## monoclinic As2TeO8 (No. 14)
r2SCAN+rVV10 results
volume: 10.8 Å^3/atom

## orthorhombic K2BeSe2 (No. 72)
r2SCAN+rVV10 results
calculated density: 3.11 g/cm^3
energy above the lowest-energy combination of other phases: -49 meV atom⁻¹
cohesive energy (E_coh): 3.47 eV atom⁻¹

## YZrN2 (R-3m)
r²SCAN results
volume: 13.2 Å^3/atom

## fülöppite (Pb3Sb8S15)
r²SCAN results
ε_elec from r2SCAN: 9.64

## rhombohedral Pt15Sn14S18 (No. 146)
r²SCAN results
calculated density: 9.23 g/cm^3
energy above the lowest-energy combination of other phases: 115 meV atom⁻¹
cohesive energy (E_coh): 4.44 eV atom⁻¹

## Sc6N5 (C2/m)
r2SCAN with the coupling to phonons results
electronic heat capacity coefficient γel (r2SCAN functional): 6.10 mJ/(mol K²)

## monoclinic TiNbO4 (No. 7), double counting: following, bands: r2scan, kelvin: 600, wavelength: 633
r2SCAN+DMFT at 600 K with no U on the anions, paramagnetic, at long wavelengths results
long-wavelength index of refraction from dynamical mean-field theory: 2.53

## marcasite-type osmium ditelluride, temperature: 300, bands: hse06, carriers: electrons, doping: 19
AMSET without the carriers' screening of phonons (r2SCAN's bands fitted to HSE06's, with spin-orbit coupling) results
AMSET thermopower at n = 10¹⁹ cm⁻³ and T = 300 K: -237 μV/K
n-type PF_max at room temperature calculated with AMSET: 12.6 μW/(cm K²)
(S²σ)_max along the best-performing axis (n-type, T = 300 K, AMSET): 15.3 μW/(cm K²)
n-type power factor anisotropy at room temperature (AMSET, best-axis peak over worst-axis value at the same doping): 1.9
zT_max (n-type, 300 K, assumed κ_lat): 0.30

## monoclinic Lu3ScSi4O14 (No. 3)
HSE results
calculated VBM–CBM gap: 6.56 eV

## monoclinic K8Sr4Hg4BiSb3As4 (No. 6)
HSE results
calculated VBM–CBM gap: 0.50 eV

## orthorhombic K3Ni2O4 (No. 63)
r2SCAN+U results
magnetization M: 0.00 μ_B/atom

## B8 magnesium telluride
HSEsol results
remark: without LO-TO splitting
highest-frequency Γ mode without LO–TO splitting: 314 cm⁻¹

## orthorhombic CsYZnTe3 (No. 63)
r²SCAN results
magnetization M: 0.00 μ_B/atom

## trigonal GeSiTe3 (No. 147)
r2SCAN+rVV10 results
ΔHf: -0.05 eV atom⁻¹

## calcite-type scandium borate
r2SCAN+rVV10 results
shear modulus: 87 GPa
elastic modulus: 225 GPa

## monoclinic NaLa2FeO6 (No. 14)
r2SCAN+U results
magnetization M: 0.00 μ_B/atom

## cubic Sr3Hg3Sb4 (No. 220)
HSE results
calculated lowest direct bandgap: 0.73 eV

## AuAlSiTe4 (I-4)
HSE06+D3 results
magnetization M: 0.00 μ_B/atom

## kyanite (Al2SiO5) (P-1), (010) surface
r²SCAN results
surface energy σ: 1.27 J m-2

## Cd2SbAs (P21/c), temperature: 600, bands: hse06, carriers: holes, doping: 19
AMSET without the carriers' screening of phonons (r2SCAN's bands fitted to HSE06's, with spin-orbit coupling) results
μp at 600 K from AMSET: 78 cm2/V·s
μh (AMSET, 600 K, second-best axis): 83 cm2/V·s
relative contribution of polar optical phonons to hole scattering in the pure crystal at 600 K: 96 %
polar optical phonon scattering rate of holes in the pure crystal at 600 K: 61.1 per ps
AMSET carrier mobility at a p-type doping level of 10¹⁹ cm⁻³ and T = 600 K: 72 cm2/V·s
AMSET-predicted p-type electrical conductivity at a carrier density of 10¹⁹ cm⁻³ and T = 600 K: 116 S/cm

## trigonal InAl2BiSb2 (No. 156), (11-20) surface
r2SCAN+rVV10 results
surface energy σ: 0.61 J m-2

## LiNbO3 (Pna21)
r²SCAN results
calculated density: 4.60 g/cm^3
energy above the lowest-energy combination of other phases: 31 meV atom⁻¹
cohesive energy (E_coh): 6.07 eV atom⁻¹
measured: LiNbO3 (point group 3m, R3c): density 4.7 g/cm³ (single crystal)

## triclinic Tl2ReTcS4 (No. 1)
r2SCAN+rVV10 results
calculated density: 7.20 g/cm^3
energy above the lowest-energy combination of other phases: 22 meV atom⁻¹
cohesive energy (E_coh): 4.54 eV atom⁻¹

## Cu3Sn (P63/mmc)
r²SCAN results
bulk modulus: 125 GPa
measured: Cu3Sn (Pmmn): bulk modulus 113.8 GPa (ultrasonic pulse-echo)